COSe [No. 160] / HSE06+D3 / computed band gap: 5.3 eV
Ta6NiPt [No. 200] / M06-SX / computed band gap: 0.0 eV
α-GeTe [R3m], +3% uniaxial strain along [11-20], other dimensions held / TPSSh / computed band gap: 0.7 eV [measured: unstrained GeTe (distorted rock salt, R3m): band gap = 0.6 eV]
In3GaSe4 [R3m], +1.5% biaxial strain in the (0001) plane / HISS / computed band gap: 1.1 eV